* BaMg2O3 (Immm): r2SCAN ε_elec from r2SCAN 3.54
* α-Al₂O₃ (R3̄c, No. 167): r²SCAN+rVV10 bulk elastic modulus 260 GPa [lab value: bulk modulus = 253.5 GPa (295 K, Voigt-Reuss-Hill average of measured elastic constants)]
* Rh₁₂SrB₆ (R3̄m, No. 166), (0001) surface: r2SCAN surface energy γ 1.98 J m⁻²
* AlKTe₂ (I4/mcm, No. 140): B3LYP computed energy gap 2.94 eV
* Ge₃Te₄ (R3̄m, No. 166): HSEsol mean atomic volume 26.4 Å³ per atom
* SnW₃ (Pm3̄n, No. 223): r2SCAN mean atomic volume 16.7 Å³ per atom
* InBa₂Li₂ (P4/mbm, No. 127): r2SCAN (remark: the magnetic order is undecided) largest atomic magnetic moment 0.04 Bohr magnetons, saturation magnetic polarisation Js 0.02 T, abs((N_↑ − N_↓)/(N_↑ + N_↓)) at EF 6 %
* VK₂S₂F (P2/m, No. 10): HSE06 computed energy gap 1.99 eV